Calculated properties

At the r²SCAN level, Ru3AlCo3 (R3m) (-1.2% axial strain in the [0001] direction) (remark: not the ground state) shows an average DOS within approximately ±0.2 eV of the Fermi level of 0.787 states/eV per atom, a DOS spin polarization near E_F of -23.23 % and a largest local spin magnetic moment μ_spin of 2.093 μB.
At the LAK level, Ru2NiAl2 (I4mm) (+2.4% axial strain in the [001] direction) shows an average DOS within approximately ±0.2 eV of the Fermi level of 0.919 states/eV per atom.
At the r²SCAN+D3(BJ) level, HfTaS2Se2 (C2/m) (-0.75% biaxial strain in the (100) plane) shows an average volume per atom of 21.9 Å^3/atom.
At the MACE-MPA-0+D3(BJ) (machine-learned potential) level, Ba4Zn2N2AsP (Pm) shows a bulk modulus of 45 GPa.
According to SevenNet-0 (machine-learned potential), TaRuPd4 (F-43m) has an average volume per atom of 16.0 Å^3/atom.
At the GGA-PBEsol level, TiW2Ge2 (P4/mbm) shows a ΔE_f of -0.02 eV/atom.
At the r²SCAN+rVV10 level, carbon dioxide (CO2) (Pbcn) shows a CBM effective mass of 0.71 mₑ.
At the HSE level, Mn3Sn (Fm-3m) (remark: not the ground state; doubtful: it includes the strain energy of another functional's geometry) shows a relative total energy (P63/mmc phase taken as zero) of 136.5 meV/atom.
At the PET-OMat-S (machine-learned potential) level, Sr3Ca3Ge10 (C2) shows an average volume per atom of 24.8 Å^3/atom.
According to HSE, cerium gallate (CeGaO3) (Pm-3m) has a net magnetization of 0.20 Bohr magnetons per atom.
According to SevenNet-0 (machine-learned potential), Mn2VS4 (C2/m) has a lowest zone-center optical phonon frequency (negative if imaginary) of -72.96 cm⁻¹.
According to DFT-LDA, Y4Rh3Pt (P4/mmm) (ε_biax = +3% in the (110) plane) has an average DOS within approximately ±0.2 eV of the Fermi level of 0.520 states/eV per atom.
At the r²SCAN level, SrAg2AuGa4 (I4/mmm) (+2.4% uniaxial strain along [001]) (remark: doubtful) shows a strain energy of 0.998 meV/atom.
At the GGA-PBEsol level, PdAuIn (Imma) shows a theoretical band gap E_g of 0.00 eV.
According to GGA-PBEsol, Co3Al3Si (R-3m) has an average DOS within approximately ±0.2 eV of the Fermi level of 0.616 states/eV per atom, a DOS spin polarization near E_F of -7.29 %, an isotropic shear modulus μ (Hill approximation) of 95.54 GPa, an isotropic Young's modulus in the Voigt–Reuss–Hill (VRH) scheme of 242.0 GPa, an elastic stiffness constant C11 of 325.5 GPa and an elastic stiffness constant C12 of 116.3 GPa.
At the r²SCAN level, CoPtPdSi3 (P4mm) (at 10 GPa) shows a dilatation ΔV/V of -4.481 %.
At the r²SCAN+D3(BJ) level, carbon diselenide (CSe2) (Pa-3) (at a pressure of 2 GPa) shows an enthalpy difference with respect to the P42/mnm structure of -16.40 meV/atom.
According to DFT-LDA, Zr2CoSi2 (Immm) (remark: doubtful: it includes the strain energy of another functional's geometry) has a ΔE_f of -0.96 eV/atom.
Experimentally, HfN (Fm-3m) has a volume of 11.53 Å³/atom (diffraction). At the r²SCAN level, rock-salt HfN (Fm-3m) shows an average volume per atom of 11.6 Å^3/atom.
At the GGA-PBEsol level, TlAsP2S6 (P2_1) shows a ΔE_f of -0.27 eV/atom.
According to r²SCAN, platinum(II) oxide (PtO) (F-43m) has an average DOS within approximately ±0.2 eV of the Fermi level of 1.480 states/eV per atom, a mean Fermi velocity ⟨v_F⟩ of 3.033 10⁵ m/s and a relative total energy (P42/m phase taken as zero) of 951.4 meV/atom.
At the HSE12s level, Cu2AuAl (P4/mmm) shows a theoretical band gap E_g of 0.00 eV.
According to GFN1-xTB (tight binding), NbMoS4 (R3m) (at a pressure of 1.5 GPa) (remark: doubtful: it relaxed to a cell whose proportions differ from the given one's by over 8%) has an average volume per atom of 16.3 Å^3/atom.
At the DFT-LDA level, covellite copper(II) sulfide shows an average DOS within approximately ±0.4 eV of the Fermi level of 0.327 states/eV per atom.